A F_O center (4-fold site) in SrNbO₃ (No. 12) (1 in 18) was studied in LDA, where its density of states within about 0.4 eV of the Fermi energy equals 0.257 states/eV per atom.

The (112̄0) surface plane of MoCoNiSi₃ (No. 160) (3.8 Å film) was studied in PBE (remark: doubtful: it includes the strain energy of another functional's geometry), where its surface formation energy equals 1.65 J/m^2.

The (100) surface plane of MgCdZnO₃ (No. 11) (5.5 Å film) was studied in BLYP (remark: doubtful: it includes the strain energy of another functional's geometry), where its surface formation energy equals 1.57 J/m^2.

In experiments on GeO2 (P3221), the volume is 13.53 Å³/atom (diffraction). Within SevenNet-l3i5 (machine-learned potential), α-quartz GeO₂ (No. 154) is found to have a cell volume per atom of 14.4 Å³/atom.

A 2D slab of BiSbSeTe₂ was studied in HSE06@PBE, where its computed largest gap near EF equals 1.121 eV and its computed energy separation between the highest filled and lowest empty states equals 1.121 eV.

Within HSE06@PBE, a neutral In_Al center in In₂GaAlO₆ (No. 146) (40-atom cell) is found to have a computed largest gap near EF of 3.686 eV and a computed energy separation between the highest filled and lowest empty states of 3.686 eV.

Within PBE, TaWGe₂Si₂ (No. 12) is found to have a cell volume per atom of 15.1 Å³/atom.

Within PBE, Zn substituting for Al (4-fold site) in Al4GeO8 (C2/m) (25% Zn) is found to have a net μ_spin per cell of 0.998 μ_B and a max. atomic spin moment ms of 0.335 μ_B.